{"compound": "MgHgO2", "space_group": "P3m1", "method": "SevenNet-l3i5 (machine-learned potential)", "cell volume per atom [Å³/atom]": 15}
{"compound": "vacancy-ordered double perovskite Cs2SnCl6", "space_group": "Fm-3m, no. 225", "method": "PBEsol", "cell volume per atom [Å³/atom]": 31, "experiment": "volume = 30.78 Å³/atom (diffraction)"}
{"compound": "Cd3ZnS2Te2", "space_group": "Pm, no. 6", "method": "WC", "cell volume per atom [Å³/atom]": 28}
{"compound": "Al2Ga2SbAs3", "space_group": "R3m", "method": "SevenNet-0+D3(BJ) (machine-learned potential)", "cell volume per atom [Å³/atom]": 24}
{"compound": "PdAuSn4Bi4", "space_group": "P2221", "system": "2 + 2 superlattice", "method": "MACE-MPA-0 (machine-learned potential)", "cell volume per atom [Å³/atom]": 28}
{"compound": "Li2Mg2BiAs", "space_group": "P21/m, no. 11", "system": "2 + 2 superlattice", "method": "PBEsol", "cell volume per atom [Å³/atom]": 20}
{"compound": "1T-TiSe2", "method": "r²SCAN+D3(BJ)", "cell volume per atom [Å³/atom]": 22, "experiment": "volume = 21.80 Å³/atom (diffraction)"}
{"compound": "InGaPBi", "space_group": "P3m1, no. 156", "method": "PBEsol", "cell volume per atom [Å³/atom]": 28}
{"compound": "CaAl2Si2-type BaCd2As2", "method": "MACE-MPA-0 (machine-learned potential)", "cell volume per atom [Å³/atom]": 28}
{"compound": "ReO3-type WO3", "method": "PBE", "cell volume per atom [Å³/atom]": 14, "experiment": "WO3 (P21/c): volume = 13.22 Å³/atom (diffraction)"}
{"compound": "TaNbCN", "space_group": "Pmm2, no. 25", "system": "1 + 1 superlattice", "method": "PBE", "cell volume per atom [Å³/atom]": 11}
{"compound": "AlGaPSb", "space_group": "Pm, no. 6", "system": "1 + 1 superlattice", "method": "PET-OMat-S (machine-learned potential)", "cell volume per atom [Å³/atom]": 25}
{"compound": "WRe3", "space_group": "P-6m2, no. 187", "method": "PBEsol", "cell volume per atom [Å³/atom]": 15}
{"compound": "diamond-cubic Ge", "method": "LDA", "cell volume per atom [Å³/atom]": 22, "experiment": "volume = 22.63 Å³/atom (298 K, diffraction)"}
{"compound": "hexagonal La2O3", "space_group": "P-3m1", "method": "PET-MAD-S 1.6 (machine-learned potential)", "cell volume per atom [Å³/atom]": 16, "experiment": "La2O3 (Ia-3): volume = 18.62 Å³/atom (diffraction)"}
{"compound": "In4AlGaSb6", "space_group": "P3m1", "system": "1 + 1 superlattice", "method": "PET-OMat-S (machine-learned potential)", "cell volume per atom [Å³/atom]": 34}
{"compound": "Pd2AsPBr2", "space_group": "P21, no. 4", "method": "PBE", "cell volume per atom [Å³/atom]": 23}
{"compound": "TiMoSe4", "space_group": "P-6m2, no. 187", "method": "rev-vdW-DF2", "cell volume per atom [Å³/atom]": 21}
{"compound": "CoNi3Al8", "space_group": "C2/m, no. 12", "method": "LDA", "cell volume per atom [Å³/atom]": 14}
{"compound": "LaYSc2O6", "space_group": "P-6m2", "system": "2 + 2 superlattice", "method": "MACE-MPA-0 (machine-learned potential)", "cell volume per atom [Å³/atom]": 15}
{"compound": "MoAlN2", "space_group": "P3m1, no. 156", "method": "LDA", "cell volume per atom [Å³/atom]": 11}
{"compound": "Zn4TeSeS2", "space_group": "Pm, no. 6", "system": "2 + 2 superlattice", "method": "Stillinger-Weber (force field)", "cell volume per atom [Å³/atom]": 23}
{"compound": "K2ClI", "space_group": "R-3m, no. 166", "method": "PBE", "cell volume per atom [Å³/atom]": 39}
{"compound": "Cr", "space_group": "Im-3m, no. 229", "method": "PBEsol", "cell volume per atom [Å³/atom]": 11, "experiment": "volume = 11.99 Å³/atom (diffraction)"}
{"compound": "HfTiZr2N4", "space_group": "Cm", "system": "1 + 1 superlattice", "method": "PBE", "cell volume per atom [Å³/atom]": 11}
{"compound": "Hf2PdZn", "space_group": "P4/mmm, no. 123", "method": "PBEsol", "cell volume per atom [Å³/atom]": 17}
{"compound": "TaCuS2", "space_group": "P63mc", "method": "vdW-DF-cx", "cell volume per atom [Å³/atom]": 16}
{"compound": "CoRhNi2Cu2", "space_group": "Pmm2", "system": "2 + 2 superlattice", "method": "PBE", "cell volume per atom [Å³/atom]": 12}
{"compound": "cubic Laves phase CaAl2", "method": "PBEsol", "cell volume per atom [Å³/atom]": 21, "experiment": "volume = 21.49 Å³/atom (diffraction)"}
{"compound": "CuNbO3", "space_group": "R-3c, no. 167", "method": "LDA", "cell volume per atom [Å³/atom]": 11, "experiment": "CuNbO3 (C2/m): volume = 13.54 Å³/atom (diffraction)"}
{"compound": "AgIn", "space_group": "C2/m", "method": "PET-OMat-S (machine-learned potential)", "cell volume per atom [Å³/atom]": 22}
{"compound": "MoWO6", "space_group": "R-3m, no. 166", "system": "2 + 2 superlattice", "method": "PBE", "cell volume per atom [Å³/atom]": 14}